Computed values

DFT (r2SCAN) run on anti-CdI2-type tantalum hemicarbide finished: D(E_F) = 0.225 states/eV per atom, mean magnitude of the group velocity on the Fermi surface = 4.781 10⁵ m/s
DFT (PBEsol) run on beta-MnO2 (P42/mnm) (remark: not the ground state) finished: D(E_F) = 0.120 states/eV per atom, spin polarisation near the Fermi level = 34.10 %, max. atomic spin moment m_s = 2.340 μB; vs observed: ordered moment 2.34 μB (for Mn)